| Crystal | Symmetry | System | Method | Result | measured |
|---|---|---|---|---|---|
| Ga₂S₃ | Imm2, orthorhombic | - | r2SCAN | formation energy -0.81 eV atom⁻¹ | Ga2S3 (Cc): formation enthalpy = -516 kJ/mol (298 K, thermochemical tables) |
| cubic Sc₂O₃ | Ia3̄, cubic | gap: HSE06, wavelength: 589, thickness: 500 | r2SCAN+rVV10 | calculated Kane parameter Ep for the transition across the lowest direct bandgap 0.00 eV | - |